Computed values

1. lutetium tungsten oxide (Lu₂WO₆) (I4̄2m, tetragonal): DFT (PBEsol) (remark: without LO-TO splitting) highest optical phonon frequency at Γ 979 cm^-1
2. magnesium telluride (MgTe) (R3̄m, rhombohedral), -0.5% equibiaxial strain in (0001): DFT-LDA (remark: without LO-TO splitting) highest optical phonon frequency at Γ 273 cm^-1
3. AuPAs (P3m1, trigonal): SevenNet-l3i5 (machine-learned potential) (remark: without LO-TO splitting) highest optical phonon frequency at Γ 255 cm^-1
4. silver rubidium sulfide (Ag₃RbS₂) (P4̄m2, tetragonal), under an applied pressure of 0.5 GPa: DFT (PBEsol) (remark: without LO-TO splitting) highest optical phonon frequency at Γ 247 cm^-1
5. hafnium silicate (HfSiO₄) (P4̄2₁m, tetragonal): DFT (PBEsol) (remark: without LO-TO splitting) highest optical phonon frequency at Γ 866 cm^-1 [experimental value: HfSiO4 (I41/amd): highest zone-centre phonon = 1018 cm⁻¹ (Raman spectroscopy)]
6. Si₅CGe₄ (I4̄m2, tetragonal): DFT (PBEsol) (remark: without LO-TO splitting) highest optical phonon frequency at Γ 516 cm^-1
7. Mo₄S₇Te (R3m, rhombohedral): GFN1-xTB (tight binding) (remark: without LO-TO splitting) highest optical phonon frequency at Γ 366 cm^-1
8. La2CdCuSi2 (P-6m2): PET-OMat-S (machine-learned potential) (remark: without LO-TO splitting) highest optical phonon frequency at Γ 319 cm^-1